We ran GGA-PBE on SrSn2Se4 (Fdd2) and found that its ΔEf is -0.83 eV atom⁻¹.

Experiment gives ZnSb (Pbca) a formation enthalpy of -15.8 kJ/mol (298 K, drop solution calorimetry in liquid tin). We ran PBE0 on CdSb-type zinc monoantimonide and found that its ΔEf is -0.11 eV atom⁻¹.

We ran LDA on huntite-type yttrium aluminum borate and found that its ΔEf is -3.19 eV atom⁻¹.

In the lab, Ca2Fe2O5 (Pnma) shows a formation enthalpy of -511.3 kcal/mol (298 K). We ran HSEsol on dicalcium ferrite (Ca2Fe2O5) (#62) and found that its ΔEf is -2.43 eV atom⁻¹.